## NaFeAs, (100) thin film, about 14 Å thick (on the ordered crystal's own axes)
LDA results
remark: doubtful
density of electronic states g(E) within roughly 0.2 eV on either side of the Fermi level: 0.830 states/eV per atom

## In8TeSeS6 (Cm, #8)
r2SCAN results
calculated largest energy gap near the Fermi level: 1.525 eV
calculated electronic gap between occupied and empty levels: 1.525 eV

## Th3B2C3(110) surface (P2/m, #10), 10.4 Å film
SevenNet-l3i5 (machine-learned potential) results
surface energy γ: 0.83 J m-2

## Ga2AlNAs2(100) surface (I-4m2, #119), 5.7 Å film
PBEsol+D3(BJ) results
remark: doubtful: it includes the strain energy of another functional's geometry
surface energy γ: 1.07 J m-2

## GeCr2SiTe6 (R3, #146)
MACE-MPA-0+D3(BJ) (machine-learned potential) results
Voigt–Reuss–Hill shear modulus: 17.76 GPa
isotropic Young's modulus in the Voigt–Reuss–Hill (VRH) scheme: 44.22 GPa
elastic stiffness coefficient c11: 92.59 GPa
elastic stiffness coefficient c12: 31.48 GPa
elastic stiffness coefficient c13: 13.47 GPa
elastic stiffness coefficient c33: 23.25 GPa

## trigonal Te (P3121, #152), neutral vacancy, 27-atom cell, from the pure elements
r2SCAN results
remark: doubtful: it includes the strain energy of another functional's geometry
defect formation enthalpy ΔHf: 0.42 eV
experiment: Te (P3121): vacancy formation energy 0.8 eV (single crystal, approximate, from quenched-in acceptor concentration attributed to vacancies, quenching)

## ScSbTe3, two-dimensional structure
PBEsol results
a-axis lattice constant: 4.139 Å
unit cell dimension b: 7.253 Å
separation of the outermost nuclei along the surface normal: 7.193 Å

## TiSn3S4Se4 (Cm, #8)
r2SCAN results
a-axis lattice constant: 12.64 Å
unit cell dimension b: 7.576 Å
lattice constant c: 7.396 Å

## AlIn2GaAs4 (P-42m, #111)
PBEsol results
mean atomic volume: 25.4 Å^3/atom

## FeB-type ZrGe(001) surface, 10.8 Å film
PBE results
surface energy γ: 1.33 J m-2

## NiCu2(111) surface (Fm-3m, #225), 9.3 Å film
PBE results
calculated bandgap: 0.00 eV

## TiRu2Al (P4/mmm, #123), silver incorporated on the ruthenium sublattice, 12.5% Ag
r2SCAN results
remark: doubtful
density of electronic states g(E) within roughly 0.4 eV on either side of the Fermi level: 0.253 states/eV per atom

## PbSb2O6-type SrSb2O6 (P-31m), neutral O vacancy, 27-atom cell
PBEsol+D3 results
calculated largest energy gap near the Fermi level: 1.524 eV
calculated electronic gap between occupied and empty levels: 1.524 eV
experiment: undoped SrSb2O6 (P-31m): band gap 5.0 eV (powder, optical)

## B20 CoSi(001) surface (P213, #198), 13.2 Å film
r2SCAN results
surface energy γ: 2.11 J m-2

## AgMg2GaSe4 (Pmn21, #31)
mBJ results
hole effective mass mh* harmonically averaged over directions: 1.446 mₑ

## Si2CGe (P3m1, #156)
PET-OMAD-S (machine-learned potential) results
mean atomic volume: 14.9 Å^3/atom

## PtPdS4 (P2/m, #10), two-dimensional structure, 1 layer
LDA results
E_vac − E_VBM: 6.52 eV

## PbZrS2F2 (P4mm, #99), two-dimensional structure, 1 layer
HSE06@PBE results
remark: doubtful
E_vac − E_VBM: 7.21 eV

## WMoTe4 (Cm), sheet, 1 layer
HSE06 results
calculated bandgap: 1.65 eV

## SrHfZn2(110) surface (P4/mmm, #123), 4.9 Å film
PBE results
remark: doubtful
density of electronic states g(E) within roughly 0.2 eV on either side of the Fermi level: 0.624 states/eV per atom

## Cd2Hg2ZnTe5 (R3m, #160)
r2SCAN results
formation energy per atom: -0.40 eV atom⁻¹

## GaAl4P4As (Cm, #8), silicon incorporated on the phosphorus sublattice (site 2 of 4), 1 in 12
PBE results
a-axis lattice constant: 13.07 Å
unit cell dimension b: 3.927 Å
lattice constant c: 9.641 Å
⟨dNN⟩ (dopant site, 4-fold coordination): 2.428 Å
atomic volume change ΔΩ/Ω0: 0.912 %

## Sn2GeSiO8 (P2/m, #10)
PBEsol results
me*: 0.23 mₑ

## Sn2SO3 (R-3m, #166)
r2SCAN results
mean atomic volume: 16.5 Å^3/atom